First-principles data

When SnSi5CGe5 [P3m1] is calculated with GFN1-xTB (tight binding), the electronic density of states near the Fermi level (within about 0.4 eV) is 0.145 states/eV per atom.
When Rh4NiCu5 [P3m1] is calculated with MACE-MPA-0 (machine-learned potential), the lowest zone-centre optic mode frequency (negative when imaginary) is 34.33 cm^-1.
We ran PET-OMat-S (machine-learned potential) on Cr3Cu [P63/mmc] and found that its compression modulus is 178 GPa.
We ran optB88-vdW on CS2 [Pbcn] (at 1.5 GPa) and found that its hole eff. mass (directional harmonic avg.) is 0.849 mₑ.
When NbPSe [P4/nmm] is calculated with GGA-PBEsol, the formation enthalpy is -0.70 eV/atom.
When MgZn5S3Te3 [P3m1] (-0.75% uniaxial strain along [11-20]) is calculated with LDA (remark: doubtful: the gap is so narrow that the bands may be inverted), the hole eff. mass (directional harmonic avg.) is 0.225 mₑ.
When In5CN4 [I4/m] (under biaxial strain of +0.75% in the (110) plane) is calculated with GGA-PBEsol, the cell volume per atom is 12.8 Å^3/atom.
When Mg5Hg2Se3Te4 [R3m] is calculated with vdW-DF (remark: doubtful: it includes the strain energy of another functional's geometry), the formation enthalpy is -0.86 eV/atom.
When Y5AuIn4 [P4/mmm] is calculated with AM05 (remark: doubtful: it includes the strain energy of another functional's geometry), the formation enthalpy is -0.59 eV/atom.
When CrV3 [P4/nmm] is calculated with HISS+SOC, the cell volume per atom is 12.5 Å^3/atom.
When CaScCuS3 [Cmcm] is calculated with r²SCAN, the formation enthalpy is -1.82 eV/atom.
We ran HSE06 on trirutile magnesium tantalate (under biaxial strain of -3% in the (001) plane) and found that its ε⊥ (normal to the (001) plane) is 2.046 %.
We ran HSE06@PBE on IrTe6I3 [R-3c] and found that its calculated Eg is 1.29 eV.
When trigonal selenium [P3221] is calculated with LDA (remark: doubtful: it relaxed to a cell whose proportions differ from the given one's by over 8%), the elastic constant C33 is 120.5 GPa, the elastic constant C44 is 49.45 GPa and the isotropic Poisson ratio (VRH) is 0.233. In the lab, it shows a C33 of 83.6 GPa (at room temperature, on a single crystal), a C44 of 14.9 GPa (hexagonal, single crystal, 300 K) and a Poisson's ratio of 0.27 (from measured elastic constants, ultrasonic).
When Hf3TaS2Te5Se [Pm] is calculated with r2SCAN+D3(BJ), the cell volume per atom is 27.3 Å^3/atom.
When NiPd4In [Cmmm] is calculated with PET-OMat-S (machine-learned potential), the cell volume per atom is 15.3 Å^3/atom.